DFT results

When TaZrSe2 [P6_3/mmc] is calculated with SevenNet-l3i5 (machine-learned potential), the shear modulus (Hill average) is 30.67 GPa, the Young's modulus (Hill average) is 83.73 GPa, the elastic constant C11 is 171.3 GPa, the elastic constant C12 is 74.98 GPa, the elastic constant C13 is 37.41 GPa and the elastic constant C33 is 302.3 GPa. When Sc4PdPt3 [R-3m] is calculated with MACE-MPA-0 (machine-learned potential), the shear modulus (Hill average) is 39.35 GPa, the Young's modulus (Hill average) is 106.9 GPa, the elastic constant C11 is 187.8 GPa, the elastic constant C12 is 99.74 GPa, the elastic constant C13 is 89.79 GPa and the elastic constant C33 is 196.1 GPa. When Ag7Cu [C2/m] is calculated with EAM (force field), the shear modulus (Hill average) is 32.83 GPa, the Young's modulus (Hill average) is 89.57 GPa, the Poisson's ratio (Hill average) is 0.364, the longitudinal speed of sound in a polycrystal is 3.873 km/s, the transverse speed of sound in a polycrystal is 1.789 km/s and the elastic Debye temperature is 235.4 K. When Cu4Ca2SiGeS8 [Amm2] is calculated with SevenNet-l3i5 (machine-learned potential), the shear modulus (Hill average) is 16.66 GPa, the Young's modulus (Hill average) is 45.67 GPa, the Poisson's ratio (Hill average) is 0.370, the longitudinal speed of sound in a polycrystal is 4.782 km/s, the transverse speed of sound in a polycrystal is 2.169 km/s and the elastic Debye temperature is 267.1 K. When BaRuPF [P4/nmm] is calculated with PET-MAD-S 1.6 (machine-learned potential), the shear modulus (Hill average) is 42.57 GPa, the Young's modulus (Hill average) is 106.8 GPa, the elastic constant C11 is 146.5 GPa, the elastic constant C12 is 48.18 GPa, the elastic constant C13 is 41.73 GPa and the elastic constant C33 is 104.4 GPa. We ran PET-MAD-S 1.6 (machine-learned potential) on Pd2Pb [P63/mmc] and found that its shear modulus (Hill average) is 18.69 GPa, its Young's modulus (Hill average) is 53.11 GPa, its elastic constant C11 is 153.3 GPa, its elastic constant C12 is 127.4 GPa, its elastic constant C13 is 70.13 GPa and its elastic constant C33 is 172.6 GPa. We ran PET-OMat-S (machine-learned potential) on L12 Ni3Sn [Pm-3m] and found that its shear modulus (Hill average) is 74.62 GPa, its Young's modulus (Hill average) is 194.2 GPa, its elastic constant C11 is 234.9 GPa, its elastic constant C12 is 126.4 GPa, its elastic constant C44 is 92.37 GPa and its Poisson's ratio (Hill average) is 0.301. We ran MACE-MPA-0 (machine-learned potential) on Zr2ZnAl [Pmmm] and found that its shear modulus (Hill average) is 50.21 GPa, its Young's modulus (Hill average) is 129.2 GPa, its Poisson's ratio (Hill average) is 0.286, its longitudinal speed of sound in a polycrystal is 5.275 km/s, its transverse speed of sound in a polycrystal is 2.885 km/s and its elastic Debye temperature is 359.5 K. When Eu2Pd2Ag [C2/c] is calculated with MACE-MPA-0 (machine-learned potential), the shear modulus (Hill average) is 22.84 GPa, the Young's modulus (Hill average) is 59.86 GPa, the Poisson's ratio (Hill average) is 0.311, the longitudinal speed of sound in a polycrystal is 3.095 km/s, the transverse speed of sound in a polycrystal is 1.622 km/s and the elastic Debye temperature is 187.5 K. When Ti2Si2MoC5 [P3m1] (P3m1 ordering, 12% unlike pairs) is calculated with PET-MAD-S 1.6 (machine-learned potential), the shear modulus (Hill average) is 85.68 GPa, the Young's modulus (Hill average) is 222.7 GPa, the elastic constant C11 is 312.3 GPa, the elastic constant C12 is 98.08 GPa, the elastic constant C13 is 133.0 GPa and the elastic constant C33 is 316.0 GPa. We ran PET-MAD-S 1.6 (machine-learned potential) on Nb2Ga3 [P-1] and found that its shear modulus (Hill average) is 75.13 GPa, its Young's modulus (Hill average) is 188.6 GPa, its Poisson's ratio (Hill average) is 0.255, its longitudinal speed of sound in a polycrystal is 5.364 km/s, its transverse speed of sound in a polycrystal is 3.077 km/s and its elastic Debye temperature is 399.5 K. We ran PET-OMat-S (machine-learned potential) on Hf5Au3 [P4/mmm] and found that its shear modulus (Hill average) is 44.98 GPa, its Young's modulus (Hill average) is 120.9 GPa, its elastic constant C11 is 182.3 GPa, its elastic constant C12 is 83.94 GPa, its elastic constant C13 is 117.4 GPa and its elastic constant C33 is 158.6 GPa. We ran SevenNet-l3i5 (machine-learned potential) on FeCo4Zn5 [P4/mmm] (remark: doubtful: it relaxed to a cell whose proportions differ from the given one's by over 8%) and found that its shear modulus (Hill average) is 52.11 GPa, its Young's modulus (Hill average) is 139.6 GPa, its elastic constant C11 is 209.2 GPa, its elastic constant C12 is 86.31 GPa, its elastic constant C13 is 131.4 GPa and its elastic constant C33 is 187.4 GPa. We ran r2SCAN meta-GGA on BaPbHgO2Cl2 [Cm] and found that its shear modulus (Hill average) is 14.64 GPa, its Young's modulus (Hill average) is 38.67 GPa, its Poisson's ratio (Hill average) is 0.320, its longitudinal speed of sound in a polycrystal is 2.918 km/s and its transverse speed of sound in a polycrystal is 1.500 km/s. We ran PET-OMat-S (machine-learned potential) on Na2SnBr4 [Cmmm] and found that its shear modulus (Hill average) is 6.99 GPa, its Young's modulus (Hill average) is 17.37 GPa, its Poisson's ratio (Hill average) is 0.242, its longitudinal speed of sound in a polycrystal is 2.419 km/s, its transverse speed of sound in a polycrystal is 1.411 km/s and its elastic Debye temperature is 145.7 K. We ran PET-MAD-S 1.6 (machine-learned potential) on Hg2Zn3S4Se [I-4m2] and found that its shear modulus (Hill average) is 22.25 GPa, its Young's modulus (Hill average) is 59.79 GPa, its elastic constant C11 is 99.82 GPa, its elastic constant C12 is 33.82 GPa, its elastic constant C13 is 55.20 GPa and its elastic constant C33 is 85.30 GPa. When Sc6MnGeN [F-43m] is calculated with PET-OMat-S (machine-learned potential), the shear modulus (Hill average) is 40.30 GPa, the Young's modulus (Hill average) is 103.7 GPa, the elastic constant C11 is 121.5 GPa, the elastic constant C12 is 61.14 GPa, the elastic constant C44 is 48.91 GPa and the Poisson's ratio (Hill average) is 0.287. When HfZrSn2As2 [Ima2] is calculated with SevenNet-l3i5 (machine-learned potential), the shear modulus (Hill average) is 28.83 GPa, the Young's modulus (Hill average) is 79.63 GPa, the highest zone-centre vibration of the computed cell is 206.7 cm⁻¹, the energy relative to the P4mm order is -0.859 meV/atom, the Poisson's ratio (Hill average) is 0.381 and the longitudinal speed of sound in a polycrystal is 4.166 km/s. We ran r2SCAN meta-GGA on BaZrO3 [Pm-3m] (fixed BaNpO3 cell) and found that its shear modulus (Hill average) is 69.81 GPa, its Young's modulus (Hill average) is 164.2 GPa, its elastic constant C11 is 166.0 GPa, its elastic constant C12 is 43.87 GPa and its elastic constant C44 is 76.33 GPa. Measurements on unstrained BaZrO3 (Pm-3m) find a shear modulus of 97.2 GPa (polycrystal, 96% dense, 298 K) and a Young's modulus of 243 GPa. We ran MACE-MPA-0 (machine-learned potential) on Sc2FeIr [P4/mmm] and found that its shear modulus (Hill average) is 55.35 GPa, its Young's modulus (Hill average) is 144.4 GPa, its elastic constant C11 is 191.1 GPa, its elastic constant C12 is 81.49 GPa, its elastic constant C13 is 87.44 GPa and its elastic constant C33 is 219.2 GPa. When ReMoPSb3 [Cm] is calculated with MACE-MPA-0 (machine-learned potential), the shear modulus (Hill average) is 49.62 GPa, the Young's modulus (Hill average) is 130.1 GPa, the Poisson's ratio (Hill average) is 0.311, the longitudinal speed of sound in a polycrystal is 4.321 km/s, the transverse speed of sound in a polycrystal is 2.261 km/s and the elastic Debye temperature is 280.5 K. We ran EAM (force field) on Zr5Fe [C2/m] and found that its shear modulus (Hill average) is 30.90 GPa, its Young's modulus (Hill average) is 84.71 GPa, its Poisson's ratio (Hill average) is 0.371, its longitudinal speed of sound in a polycrystal is 4.665 km/s, its transverse speed of sound in a polycrystal is 2.115 km/s and its elastic Debye temperature is 259.3 K. When HgZnSeTe [Cc] is calculated with Stillinger-Weber (force field), the shear modulus (Hill average) is 21.45 GPa, the Young's modulus (Hill average) is 57.05 GPa, the Poisson's ratio (Hill average) is 0.330, the longitudinal speed of sound in a polycrystal is 3.476 km/s, the transverse speed of sound in a polycrystal is 1.751 km/s and the elastic Debye temperature is 192.4 K. We ran r2SCAN meta-GGA on InGa3N2As2 [R3m] (external pressure of 8 GPa) and found that its shear modulus (Hill average) is 42.13 GPa, its Young's modulus (Hill average) is 113.5 GPa, its elastic constant C11 is 180.1 GPa, its elastic constant C12 is 79.44 GPa, its elastic constant C13 is 84.44 GPa and its elastic constant C33 is 270.3 GPa.